Calculated properties

GaPt<sub>12</sub>Sn<sub>3</sub> (P4/mmm, tetragonal), Au substituting for Pt (site 2 of 5), site fraction 1/24
functional: TM
remark: doubtful: it includes the strain energy of another functional's geometry
energy of substitution: 0.70 eV

rhombohedral Ba<sub>2</sub>BiO<sub>6</sub>Ta
functional: vdW-DF-C09
theoretical maximum gap around the Fermi energy: 2.484 eV
theoretical energy gap between occupied and unoccupied states: 2.484 eV
observed: Ba2BiO6Ta (R-3): band gap = 3.2 eV (film, 40 nm, optical absorption)